HSE06 predicts that Ti8Cr (space group I4/mmm) has a volume of 17 Å³/atom.
TASK gives the Pu-In compound PuIn₂ (space group Cmmm, orthorhombic) (under biaxial strain of +2.25% in the (100) plane, other dimensions fixed) (remark: not the ground state) a magnetization M of 0.0 μB/atom.
RPA@PBEsol gives the Fe-Al-Sn compound FeAlSn (space group I4mm, tetragonal) (remark: doubtful: it includes the strain energy of another functional's geometry) an E_f of 0.0 eV per atom.
r²SCAN predicts that FrK2AgAu2Bi2 (space group C2/m) has an E_f of -0.4 eV per atom.
r²SCAN gives Al3 In2 N3 P2 (space group R3m, rhombohedral) a near-Fermi-level density of states (DOS, window half-width ≈ 0.2 eV) of 0.071 states/eV per atom.
MACE-MPA-0 (machine-learned potential) gives Mg3 S1 Se1 Te1 (space group Imm2, orthorhombic) (remark: without LO-TO splitting) a maximum zone-center phonon frequency (no LO-TO splitting) of 313 1/cm.
HSE06 gives the manganese rhodium phosphide MnRhP (space group P-62m, hexagonal) a magnetization M of 1.3 μB/atom. In experiments on MnRhP (P-62m), the saturation moment per atom is 1 μB (4.2 K, magnetization).
PBEsol gives As3 In7 P4 (space group R3m, rhombohedral) (R3m-type order, 14% pairs of dissimilar atoms) a total energy with respect to the R3m configuration with 29% unlike-atom pairs of -0.143 meV atom⁻¹.
SevenNet-0 (machine-learned potential) gives the Cr-Al compound CrAl₅ (space group P-62m, hexagonal) a bulk modulus of 90 GPa.
r2SCAN+D3(BJ)-ATM gives C2 F3 N1 (space group P2₁/c, monoclinic) (at 1.5 gigapascals) a theoretical electronic band gap of 7.3 eV.
PBEsol gives I1 In2 Li1 Te3 (space group Cm, monoclinic) a CBM effective mass of 0.20 m₀.
r²SCAN predicts that ordered Sc₀.₁₂₅In₀.₇₅Ga₀.₁₂₅N (space group P3m1, trigonal) has a volume of 15 Å³/atom.
SCAN gives As1 Au3 H3 La3 Sb2 (space group R3, rhombohedral) (remark: doubtful: the gap is so narrow that the bands may be inverted) a reciprocal of the direction-averaged inverse hole effective mass of 0.116 m₀.
rVV10 predicts that C5H12N2S (space group P21/c) (at 0.5 GPa) has a wavenumber of the lowest-lying optical phonon at the Brillouin zone centre (negative if imaginary) of 41.45 1/cm.
PET-MAD-S 1.6 (machine-learned potential) gives Al7 As2 P1 Sb4 (space group R3m, rhombohedral) (at 4 gigapascals) a volume of 25 Å³/atom.
HSE06 predicts that the rubidium manganese oxide Rb₃MnO₄ (space group I-42m, tetragonal) (at 0.5 gigapascals) has a unit-cell edge length a of 6.769 Å, a lattice parameter c of 7.270 Å, a calculated density of 3.742 g/cc, an average nearest-neighbor distance of 2.114 Å, a minimum first-shell coordination distance d_min of Rb of 2.733 Å and a distance from Rb to its farthest first-shell neighbor of 3.005 Å.
HSE06 gives ordered In₀.₄Ga₀.₆P₀.₈As₀.₂ (space group Cm, monoclinic) (at 2 gigapascals) a theoretical electronic band gap of 1.9 eV.
PBEsol predicts that Rh4CuAl5 (space group P4/mmm) (+2.4% biaxial strain in the (001) plane) has a volume of 13 Å³/atom.
PBEsol+DMFT predicts that ordered Sr₀.₅Ca₀.₅Ni₂F₆ (space group C2/m, monoclinic) (under biaxial strain of +2% in the (001) plane, other dimensions fixed) has a largest screened d-shell local moment in the paramagnetic phase of 1.937 μB and a largest equal-time local magnetic moment of any d shell of 1.953 μB.
TASK gives C16F8I2 (space group P21/c) a theoretical E_g (direct) of 2.571 eV.
r²SCAN predicts that IrCo2Pt2 (space group P4/n) has an E_f of 0.0 eV per atom.
PBEsol predicts that silver copper selenide (AgCuSe) (space group P6₃/mmc, hexagonal) has an E_f of 0.0 eV per atom.
HSEsol predicts that the Mn-Fe-Pd-Pt compound MnFe₂PdPt₂ (space group P4mm, tetragonal) (remark: not the ground state) has a volume of 14 Å³/atom.
mBJ predicts that carbon bisulfide (CS₂) (space group P4₂/mnm, tetragonal) (at 1.5 gigapascals) (remark: doubtful) has a reciprocal of the direction-averaged inverse hole effective mass of 0.956 m₀.